Mn2C (Pnnm)
functional: r2SCAN meta-GGA
heat of formation: -0.1 eV per atom

alpha-CuGaO2
functional: r2SCAN+U
bulk modulus K: 172 GPa
observed: bulk modulus 202 GPa (delafossite, powder)

ScPtAl (Cmcm), (010) surface
functional: r2SCAN+rVV10
surface energy γ: 1.9 J/m²

LiTlSe (P3m1)
functional: r2SCAN+rVV10
total magnetic moment per atom: 0.0 μ_B/atom

HfSiTe (P4/nmm)
functional: G₀W₀@r2SCAN
G0W0 quasiparticle lifetime of electrons 2 eV above the Fermi level: 9.0 fs
G₀W₀ IMFP for 2 eV electrons: 3.9 nm
G₀W₀ IMFP for 5 eV electrons: 1.2 nm
G0W0 quasiparticle lifetime of holes 2 eV below the Fermi level: 10.5 fs
G0W0 hole inelastic mean free path at 2 eV: 4.8 nm

Bi3Cu9Cd3SnS13 (R3), temperature: 300, mass of: Bi, mass: 121.8
functional: Boltzmann equation in r2SCAN, with Bi's mass set to 121.8
relative coherence contribution to the lattice thermal conductivity at 300 K (BTE, r2SCAN, one element's mass changed): 27.17 %
four-phonon contribution to the total scattering rate of heat-carrying phonons at 300 K with one element's mass modified (BTE, r2SCAN): 13.9 %
κ-weighted median phonon MFP at 300 K with mass substitution on one element (Boltzmann transport, r2SCAN meta-GGA): 32.6 nm
κL along a at 300 K (BTE, r2SCAN, one element's mass modified): 0.84 W/(m K)
κl,b (300 K, BTE, r2SCAN, mass substitution on one element): 0.84 W/(m K)
lattice thermal conductivity along the c axis at 300 K (BTE, r2SCAN, one element's mass modified): 0.85 W/(m K)

ZrGeO4 (Cmmm)
functional: r2SCAN meta-GGA
total magnetic moment per atom: 0.0 μ_B/atom

stannite-type CuZn2GaS4
functional: r2SCAN meta-GGA
calculated E_gap: 1.7 eV

PdPtS2 (Pmmm)
functional: r2SCAN meta-GGA
total magnetic moment per atom: 0.0 μ_B/atom

(031)-oriented Cs4CdPdTe4 surface (Ibam)
functional: r2SCAN+rVV10
remark: perhaps lowered by a distortion
surface energy γ: 0.2 J/m²

Rh2Si (Fm-3m)
functional: r2SCAN meta-GGA
total magnetic moment per atom: 0.0 μ_B/atom

IrV2O6 (P2_1/c)
functional: r2SCAN meta-GGA
density: 7.12 g/cm3
energy above the convex hull of competing phases: 19 meV/atom
cohesive energy: 5.79 eV per atom
total DOS at the Fermi energy: 0.05 per eV per atom